First-principles data

[r2SCAN+U] Fe7O12 (R-3): density = 5.08 g/cm³, energy above the lowest-energy combination of other phases = 126 meV/atom, N(E_F) = 0.23 per eV per atom
[r²SCAN] MgFe2Ga2N5 (C2): average volume per atom = 11 Å³/atom
[r2SCAN+rVV10] PbHfCl6 (Amm2): average volume per atom = 24 Å³/atom
[PBE] TbCuZn (Imm2) (remark: 4f moments left out): magnetization M = 0.0 μB/atom
[PBE] Ba3La4Bi6 (R3): calculated direct band gap = 0.43 eV
[r2SCAN+rVV10] Cs2RaCaI6 (P2_1/c): average volume per atom = 50 Å³/atom
[r2SCAN+rVV10] Tl2TiF6 (Fm-3m): bulk elastic modulus = 27 GPa
[r²SCAN] HgSeS2 (C2/c) (remark: the crystal is unstable): energy released on O2 uptake = 3.53 eV per molecule
[HSE06] CeYb4O5 (I4/m): calculated band gap E_g = 0.0 eV
[PBE] ZrGa4 (I4/mmm), nonmagnetic calculation: density = 6.81 g/cm³, atomisation energy per atom = 3.72 eV/atom, N(E_F) = 0.33 per eV per atom
[PBE] Li4YScSi3 (Pm): average volume per atom = 17 Å³/atom
[r2SCAN+U] CoF3 (C2/c): maximum altermagnetic spin splitting = 0.26 eV, mean altermagnetic band splitting = 0.056 eV, energy by which the lowest altermagnetic ordering is favored over its best non-AM competitor = 29.1 meV per magnetic atom
[r2SCANh] Ni3TeO6 (R3): calculated band gap E_g = 3.1 eV; vs observed: optical gap 2.6 eV (roughly, the onset of strong interband transitions, at 4.2 and 300 K, from optical transmittance, on a single crystal)
[r2SCAN+rVV10] TaNiGa (Cmcm): calculated band gap E_g = 0.0 eV
[HSEsol] Li2MgAs2 (P-421m): density = 3.13 g/cm³, energy above the lowest-energy combination of other phases = 174 meV/atom
[HSE06] Li6BeMoO6F2 (Fm-3m): calculated direct band gap = 3.75 eV
[PBE] LiNiVO4 (Imma): largest atomic magnetic moment = 1.47 Bohr magnetons, volume magnetization μ_0M = 0.00 T, FM stabilisation energy against the most favourable competing order = -18 meV per magnetic atom
[r2SCAN+rVV10] SrCuGe2O6 (C2/c): magnetization M = 0.0 μB/atom
[r2SCAN+U+rVV10] Mn3W2Br12 (P3): largest atomic magnetic moment = 4.53 Bohr magnetons, volume magnetization μ_0M = 0.12 T, FM stabilisation energy against the most favourable competing order = -82 meV per magnetic atom
[r²SCAN] Rb2AgNbS4 (Fddd): density = 3.44 g/cm³, energy above the lowest-energy combination of other phases = 24 meV/atom, atomisation energy per atom = 4.01 eV/atom
[HSE06] SnSi2Br4 (P-3m1): calculated band gap E_g = 1.9 eV
[r2SCAN+D4] O (C2/m): E_f = 0.1 eV/atom
[PBE] Hf3TaIr2Ge2 (Amm2): density = 14.21 g/cm³, atomisation energy per atom = 6.82 eV/atom, N(E_F) = 0.86 per eV per atom
[r²SCAN] BaV2O4 (P2_1/m): E_f = -2.8 eV/atom
[GW (G0W0 from r2SCAN)] LiAl(SO4)2 (P-4): calculated band gap E_g = 10.0 eV
[r²SCAN] MnPd2Cu (Fm-3m): E_f = -0.3 eV/atom
[r2SCAN, on the structure from r2SCAN+rVV10, of the electrons alone] Ba2Cu4Zr3S10 (C2/m): refractive index n (r2SCAN) = 2.786, birefringence calculated with r²SCAN = 0.685
[r2SCAN+rVV10] TiMnBe (Cmcm): largest atomic magnetic moment = 2.64 Bohr magnetons, volume magnetization μ_0M = 0.00 T, magnitude of the spin polarization at the Fermi level = 0.0 %, FM stabilisation energy against the most favourable competing order = -18 meV per magnetic atom
[r²SCAN] ThVN3 (Pm-3m): average volume per atom = 11 Å³/atom
[r2SCAN+U] Na3MnF6 (P2_1/c): calculated band gap E_g = 1.8 eV
[r²SCAN] Mg2Co3Ni (Cmcm): magnetization M = 0.9 μB/atom
[r2SCAN+rVV10] GdCoC2 (Amm2) (remark: the magnetic order is undecided): magnetization M = 1.7 μB/atom